First-principles data

r2SCAN gives GaHfN (P3m1, trigonal) a formation energy from the elements of -1.13 eV/atom.

r²SCAN+U gives CsCuMgF<sub>6</sub> (Cm, monoclinic) a volumetric mass density of 4.20 g/cc and an E<sub>hull</sub> (compound itself excluded from the hull) of 8 meV/atom.

r²SCAN+rVV10 predicts that Zn<sub>3</sub>CoTe<sub>5</sub> (Pmma, orthorhombic) has a mean atomic volume of 26.1 Å³/atom.

r2SCAN gives caesium trifluoride (I4/mcm, tetragonal) a net spin moment of 0.00 μB per atom.

r²SCAN+rVV10 predicts that K<sub>2</sub>BaTe<sub>2</sub> (Cmc2<sub>1</sub>, orthorhombic) has an elastic shear modulus of 14 GPa and a Young's modulus of 34 GPa.

the learned potential PET-MAD, at its own relaxed structure and not DFT's predicts that YCuS<sub>2</sub> (Pmmn, orthorhombic) has a volume after relaxation with a machine learning potential of 19.25 Å³/atom, a MLFF-predicted E<sub>form</sub> after MLFF relaxation of -1.583 eV/atom and a machine-learned force field energy above the hull of competing phases at MLFF-optimised geometries of 31 meV/atom. When YCuS2 (Pnma) is measured, the volume is 21.06 Å³/atom (diffraction).

spin-polarised G0W0 from HSE06 (with r²SCAN+U's spin-orbit coupling added) predicts that LiCuO<sub>2</sub> (Fd-3m, cubic) (start: HSE06) has a G0W0(HSE06) quasiparticle gap including SOC of 2.67 eV, a conduction band edge spin splitting (HSE06+G0W0 with SOC) of 4.13 eV and an energy of the lowest unoccupied d state above the CBM (G0W0 on HSE06, with SOC) of 0.00 eV.

r²SCAN+U gives Cu<sub>2</sub>Th<sub>2</sub>O<sub>7</sub> (Fd-3m, cubic) a max. atomic moment of 0.88 μB, a μ_0M_s of 0.00 T, a spin polarization ratio at the Fermi energy (absolute value) of 0.00 % and an E(lowest non-FM order) − E(FM) of -82 meV per magnetic atom.

r2SCAN predicts that CuGaO (P2<sub>1</sub>/m, monoclinic) has a volumetric mass density of 7.22 g/cc, an E<sub>hull</sub> (compound itself excluded from the hull) of 64 meV/atom, a cohesive energy per atom of 4.33 eV/atom and a density of states at the Fermi energy of 0.14 per eV per atom.

r²SCANh predicts that CsTlGe<sub>2</sub>Te<sub>3</sub> (P2<sub>1</sub>3, cubic) has a net spin moment of 0.00 μB per atom.

r²SCAN+rVV10 gives Mg<sub>4</sub>Si<sub>2</sub>O<sub>7</sub>(OH)<sub>2</sub>·H<sub>2</sub>O (Cm, monoclinic) an elastic shear modulus of 26 GPa and a Young's modulus of 70 GPa.

r2SCAN gives Sr5VSb4 (R3) a formation energy from the elements of -1.08 eV/atom.

r2SCAN predicts that YCoHfN<sub>3</sub> (Cm, monoclinic) has a mean atomic volume of 11.4 Å³/atom.

r2SCAN gives the (001) surface of BiZr<sub>2</sub>O<sub>2</sub> (I4/mmm, tetragonal) a surface formation energy of 0.89 J/m².

a study of an altermagnet's splitting in HSE06 (with r²SCAN's k-mesh correction) gives K<sub>2</sub>CuMn<sub>2</sub>(SH)S<sub>3</sub> (Pmc2<sub>1</sub>, orthorhombic) (remark: from a coarse k-mesh) a HSE06 mean altermagnetic band splitting of 0.075 eV.

r2SCAN predicts that CuSc<sub>2</sub>O<sub>4</sub> (P2<sub>1</sub>/m, monoclinic) has a mean atomic volume of 11.8 Å³/atom.

r²SCAN+rVV10 predicts that Cu2AsF (P21) has a mean atomic volume of 13.8 Å³/atom.

r2SCAN gives Cs<sub>2</sub>NiSe<sub>3</sub> (C2/m, monoclinic) (no spin) a mean atomic volume of 33.6 Å³/atom.

r2SCAN predicts that pyrochlore bismuth ruthenium oxide has an incompressibility of 189 GPa.

r2SCAN predicts that ZnGa<sub>2</sub>SiN<sub>4</sub> (Pna2<sub>1</sub>, orthorhombic) has a volumetric mass density of 5.56 g/cc, an E<sub>hull</sub> (compound itself excluded from the hull) of 22 meV/atom and a cohesive energy per atom of 4.66 eV/atom.

r2SCAN predicts that Li<sub>2</sub>Cu<sub>2</sub>O<sub>3</sub> (Pnnm, orthorhombic) has a max. atomic moment of 0.49 μB and a μ_0M_s of 0.00 T.

r²SCAN+rVV10 predicts that Co<sub>3</sub>In<sub>2</sub>P<sub>4</sub> (I4/mmm, tetragonal) has a net spin moment of 0.00 μB per atom.

PET-MAD, harmonic, on a structure that the potential relaxed and DFT didn't predicts that NaPdZn (P2/m, monoclinic) has a minimum optical mode frequency at Γ from a machine-learning force field (MLFF, imaginary modes negative) of 5 cm^-1, a MLIP highest zone-center phonon frequency without the non-analytical correction of 223 cm^-1, a phonon ω<sub>min</sub> over cell-doubling q (ML potential, < 0 if imaginary) of 1 cm^-1, a frequency of the most unstable phonon mode with a machine-learned interatomic potential (negative, or 0 if all modes are stable) of 0 cm^-1, a highest phonon wavenumber calculated with a machine-learning force field of 223 cm^-1 and an average vibrational frequency calculated with a machine-learned force field of 124 cm^-1.

r2SCAN gives MgSiO3 (R3c) an elastic shear modulus of 155 GPa and a Young's modulus of 384 GPa. Experimentally, MgSiO3 (enstatite, orthorhombic pyroxene) has a shear modulus of 75.7 GPa (298 K, isotropic average). Experimentally, MgSiO3 (phase not stated) has a Young's modulus of 90 GPa (ceramic).